When BiLaSe$_{3}$ (space group Pnma) is calculated with r2SCAN+rVV10, the volume is 28 Å³/atom.
We ran DFT-r2SCAN on GaCdCuS$_{3}$ (space group Cm) and found that its volume is 21 Å³/atom.
We ran r2SCAN+rVV10 on (N3S4)(NO3) (space group P21/c) and found that its computed band gap is 1.8 eV.
We ran DFT-r2SCAN on Mn13Fe3 (space group P4/mmm) and found that its bulk modulus is 107 GPa.
When spinel magnesium orthogermanate is calculated with r2SCAN+rVV10 (remark: with most of the surface rearranged), the elongation of the equilibrium shape is 1, the flatness of the equilibrium shape is 1, the share of the equilibrium shape on its main form of face is 43 %, the mean surface energy of the equilibrium shape is 2.039 J/m², the formation energy of a 5 nm particle is -2.468 eV per atom and the sphericity of the equilibrium shape is 0.96.
When a neutral vacancy on the silver sublattice in Ag$_{3}$GeS$_{4}$ (space group I-42m) is calculated with r2SCAN+rVV10, the change of the net moment by a vacancy is 0.00 μB.
When the (0001) face of Ni3Sn-type Rh$_{3}$Mo is calculated with DFT-r2SCAN (remark: on (0001), O next to Mo, H to Rh), the energy of H2O's fragments side by side in r2SCAN is -1.42 eV.
We ran DFT-HSE06 on SnCu$_{2}$Tl$_{2}$Te$_{4}$ (space group Fmm2) and found that its computed band gap is 0.8 eV.
When the (1-10) face of La$_{3}$Si$_{2}$O (space group P-1) is calculated with r2SCAN+rVV10, the surface energy is 0.8 J/m2.
When hydrogen at an interstitial site in SnHgCu$_{2}$Se$_{2}$S$_{2}$ (space group C2) is calculated with a hydrogen-like model (on r2SCAN's band mass) (remark: a hydrogen-like estimate), the defect's donor level, below the conduction-band bottom is 0.00 eV and the defect's deepest level, from the nearer band edge is 0.00 eV.
We ran RPA, on RPBE's structures on the (010) face of PtU (space group Cmcm) and found that its adsorption energy of H in the RPA is -0.45 eV.
Measurements on Mg2PN3 (Cmc21) find a band gap of 5.3 eV (powder, N K-edge X-ray emission and absorption spectroscopy). We ran DFT-r2SCAN on wurtzite-derived Mg$_{2}$PN$_{3}$ and found that its computed band gap is 4.3 eV.
When zinc at an interstitial site in W$_{2}$Sr$_{3}$O$_{9}$ (space group C2/c) is calculated with r2SCAN, against HSE06's band edges, the defect's deepest level, from the nearer band edge is 0.78 eV.
We ran DFT-HSE06 on In$_{5}$Lu$_{6}$SbO$_{18}$ (space group Cm) (carriers: both) and found that its least vertical distance from the electrons' band to the next, near its edge, in HSE06, up to 5 eV is 1.20 eV, its hole mass in HSE06, in the lightest direction is 2.49 mₑ, its assured density-of-states mass of the holes in HSE06 is 5.16 mₑ, its complexity factor of the holes in HSE06 is 1.1, its assured complexity factor of the holes in HSE06 is 1.1 and its least vertical distance from the holes' band to the next, near its edge, in HSE06 is 1.60 eV.
When BiCuP2Te6 (space group R-3) is calculated with r2SCAN+rVV10, the formation energy is 0.0 eV/atom.
When AgLa$_{2}$N (space group Cmcm) is calculated with DFT-r2SCAN (remark: another defect is cheaper), the energy of the cheapest swap of two unlike atoms is 2.36 eV.
When Fe on Al's site in InAl3P4 (space group P-43m) is calculated with the study of a defect (r2SCAN, along one configuration coordinate), the width of the defect's emission band at half its height, at 300 K is 0.17 eV.
When the (201) face of Nb$_{6}$TaSb (space group Pm-3) is calculated with DFT-PBEsol, the work function is 4.2 eV.
We ran r2SCAN+rVV10 on ScSbS$_{3}$ (space group Pnma) and found that its density is 3.80 g/cm³, its energy above competing phases is 1 meV/atom and its cohesive energy is 4.51 eV/atom.
We ran DFT-r2SCAN on LaMg4Cu2 (space group P42/mnm) and found that its volume is 21 Å³/atom.
When lead sesquioxide (Pb$_{2}$O$_{3}$) (space group P2$_{1}$/c) is calculated with DFT-HSE06, the computed band gap is 2.0 eV.
When the (301) face of TiHg$_{12}$Mg$_{3}$S$_{16}$ (space group I-43m) is calculated with r2SCAN+rVV10 (remark: perhaps lowered by a distortion), the surface energy is 0.4 J/m2.
When the (11-2) face of TlHP$_{2}$O$_{7}$ (space group P2$_{1}$/c) is calculated with r2SCAN+rVV10 (remark: perhaps lowered by a distortion), the surface energy is 0.6 J/m2.
We ran r2SCAN+rVV10 on CaNaBr$_{3}$ (space group R-3) and found that its net magnetic moment is 0.0 μB/atom.
When the (112) face of GaNi$_{6}$Si (space group P4/mmm) is calculated with DFT-r2SCAN, the surface energy is 2.0 J/m2.
When the (111) face of rock-salt indium monoselenide is calculated with DFT-r2SCAN, the surface energy is 0.1 J/m2.
We ran DFT-HSE06 on Y$_{24}$La$_{7}$PbO$_{48}$ (space group R-3) (remark: the magnetic order is undecided) and found that its largest atomic moment is 0.18 μB and its magnetisation is 0.01 T.
When the (110) face of FeMnP$_{2}$ (space group Pmc2$_{1}$) is calculated with DFT-r2SCAN, the work function is 5.2 eV.
We ran DFT-HSE06 on VMg$_{5}$O$_{6}$ (space group C2/m) and found that its formation energy is -2.7 eV/atom.
When the (100) face of RbSeS$_{4}$ (space group P-1) is calculated with r2SCAN+rVV10, the surface energy is 0.2 J/m2.
When Fe$_{7}$Ca$_{2}$O$_{11}$ (space group C2/m) is calculated with r2SCAN+U+rVV10, the bulk modulus is 175 GPa.
We ran DFT-r2SCAN on Ti$_{4}$Ca$_{3}$SrO$_{12}$ (space group Pm) and found that its depth of the self-trapped hole's level is 1.41 eV and its hole self-trapping energy is 0.484 eV.